Simulation summary

1. Mo2SeTe3 [P3m1], Sb substituting for Te (site 2 of 3), 8.33% Sb: rVV10 unit-cell edge length a 3.550 Å, unit cell dimension c 13.75 Å, average nearest-neighbor distance at the 3-coordinate dopant site 2.820 Å, relative change in mean atomic volume -0.692 %
2. orthorhombic Ni3Au2Cd3 [Pmmm, orthorhombic], neutral Cd vacancy (VCd) (next to 4 Au, 4 Cd and 4 Ni), 32-atom host supercell, chemical potentials taken from the elemental phases: DFT-PBE E_form 0.6 eV
3. rhombohedral Zn2SnGeO6 [R3, rhombohedral], Li on the Zn site (LiZn) (3-fold site), 25% Li-doped: DFT-PBE computed maximum bandgap in the neighbourhood of the Fermi energy 2.465 eV, computed ε(lowest unoccupied) − ε(highest occupied) 0.000 eV
4. MoB4 [Immm]: PET-OMat-S (machine-learned potential) Voigt–Reuss–Hill shear modulus 221.9 GPa, E_Hill 513.1 GPa
5. tetragonal IrCoNiSi6 [I4mm, tetragonal]: revPBE computed bandgap 0.0 eV
6. orthorhombic TiNiGe2 (100) surface [Pmn21, orthorhombic], thickness t = 7.7 Å: DFT-r2SCAN surface energy per unit area 1.2 J/m^2
7. rhombohedral PtZnGa2Al2 (010) surface [R3m, rhombohedral], thickness t = 4.2 Å: PW91 (remark: doubtful: it includes the strain energy of another functional's geometry) surface energy per unit area 0.9 J/m^2
8. tetragonal GdFe2Ge2 (100) surface [I4/mmm, tetragonal], thickness t = 8.0 Å: DFT-PBEsol magnetic moment per atom 2.0 μ_B/atom
9. orthorhombic Ti2AlAs [Imm2, orthorhombic]: DFT-PBE volume 17 Å3/atom
10. B3 AlAs (110) surface, thickness t = 8.1 Å: DFT-PBEsol ionization potential 5.4 eV; vs expt.: AlAs (F-43m): ionisation energy 6 eV
11. Pb2SnI6 [P-3m1]: DFT (LDA) computed maximum bandgap in the neighbourhood of the Fermi energy 1.820 eV, computed ε(lowest unoccupied) − ε(highest occupied) 1.820 eV
12. Ti4NbRuC3N3 [Pm]: LAK volume 10 Å3/atom
13. hexagonal BN [P-6m2, hexagonal], two-dimensional crystal, 4 layers thick: DFT (LDA) computed bandgap 4.2 eV; vs expt.: BN (P-6m2): optical gap 5.83 eV (film, 1 layer, UV-vis absorption)
14. GaAl5P2As4 [Cm]: DFT-PBE static k value 12
15. Zr2Au [I4/mmm]: MACE-MPA-0 (machine-learned potential) volume 21 Å3/atom; vs expt.: volume 20.52 Å³/atom (diffraction)
16. GeBiSbTe4 [R3m], sheet, 2 layers: LAK computed minimum vertical band gap 0.164 eV; vs expt.: bulk GeBiSbTe4 (trigonal, R-3m): band gap 0.2 eV
17. HPbOBr [Pnma], (100) surface, 10.9 Å film: DFT-r2SCAN ionization potential 6.8 eV
18. RuCoSi2 [P4/mmm], (110) surface, 8.1 Å film: optB88-vdW workfunction 4.9 eV
19. orthorhombic Zr3WRu2Si3 (010) surface [Amm2, orthorhombic], thickness t = 17.7 Å: DFT-r2SCAN D(E) averaged from about 0.2 eV below to about 0.2 eV above EF 0.475 states/eV per atom
20. trigonal VNbCN [P3m1, trigonal], neutral H at an interstitial site (H_{i}), biaxially strained by -1.5% in the (0001) plane, cell of 36 atoms: DFT-r2SCAN D(E) averaged from about 0.4 eV below to about 0.4 eV above EF 0.431 states/eV per atom
21. monoclinic Sc4In2O9 [Cm, monoclinic]: HSE03 (remark: doubtful: it includes the strain energy of another functional's geometry) ΔE_mix vs. C2/m In2O3 and C2/m Sc2O3 20.14 meV/atom
22. trigonal In2PSb (11-20) surface [P3m1, trigonal], thickness t = 8.9 Å: DFT-PBE surface energy per unit area 0.3 J/m^2
23. monoclinic Pb5S4Se (100) surface [C2/m, monoclinic], thickness t = 6.2 Å: DFT-PBE average nearest-neighbour interatomic distance 2.746 Å, film thickness t from the outermost nuclear positions 4.816 Å, shortest interatomic distance 2.719 Å
24. orthorhombic Pt2GeSi (100) surface [Pmn21, orthorhombic], thickness t = 7.2 Å: DFT-PBEsol D(E) averaged from about 0.2 eV below to about 0.2 eV above EF 0.406 states/eV per atom
25. rock-salt TiN [Fm-3m], S substituting for N, 1 in 16: PW91 D(E) averaged from about 0.4 eV below to about 0.4 eV above EF 0.425 states/eV per atom
26. hexagonal Pt2Si3 [P63/mmc, hexagonal], neutral Si vacancy (VSi) (6-fold site), supercell size: 30 atoms, chemical potential limit: Si-rich: DFT-PBEsol E_form 1.2 eV
27. trigonal In3PSb2 [P3m1, trigonal]: DFT-PBE D(E) averaged from about 0.2 eV below to about 0.2 eV above EF 0.061 states/eV per atom
28. ZnTe [F-43m], (110) surface, 6.6 Å film: DFT-PBE EA 3.6 eV; vs expt.: ZnTe (cubic, F-43m): electron affinity 3.53 eV (298 K)
29. anti-CdI2-type Ta2C, neutral C vacancy (VC), 27-atom supercell: DFT-r2SCAN D(E) averaged from about 0.4 eV below to about 0.4 eV above EF 0.357 states/eV per atom
30. monoclinic In4GaAs3Sb2 [Cm, monoclinic]: MACE-MPA-0 (machine-learned potential) volume 31 Å3/atom
31. CuPt-ordered Ga2PAs (11-20) surface, thickness t = 4.0 Å: DFT-PBE ionization potential 5.4 eV
32. InSc2N3, film with its surfaces parallel to the (10-10) planes, ~11 Å slab cut parallel to {211} of the cubic parent structure, with As occupying the outermost N sites: DFT-PBE average nearest-neighbour interatomic distance 2.237 Å, distance between the outermost atomic planes 12.06 Å, nearest-neighbour distance from a substitution site to the rest of the slab 2.661 Å